C$_{10}$H$_{8}$Br$_{2}$Fe in P2$_{1}$ by r2SCAN+rVV10 => computed smallest direct gap 3.103 eV
S4 Sn1 Te1 in P$\bar{1}$, +1% equibiaxial strain in (100) by revM11 => computed smallest direct gap 6.097 eV
silver(I) dicyanamide in Cmcm, [001] axis strained uniaxially by +2% by TPSSh => computed smallest direct gap 4.082 eV
indium(II) sulfide in Pnnm, [001] axis strained uniaxially by +1% by r2SCAN50 => computed smallest direct gap 4.920 eV; vs experimental value: unstrained InS (orthorhombic, Pnnm): smallest direct gap = 2.58 eV (single crystal, 10 K, optical absorption)
C$_{8}$H$_{6}$BrN$_{3}$O$_{2}$ in P$\bar{1}$, at 4 gigapascals by HSE06+D3(BJ) => computed smallest direct gap 3.771 eV
ScCsSe2O8 in P-3m1 by vdW-DF-cx => computed smallest direct gap 3.546 eV
Hg4 Pb3 Se2 Te5 in R3m by DFT (r2SCAN) => computed smallest direct gap 0.297 eV
C3 Si1 in Pmma, +4.5% equibiaxial strain in (001) by DFT-PBEsol => computed smallest direct gap 0.433 eV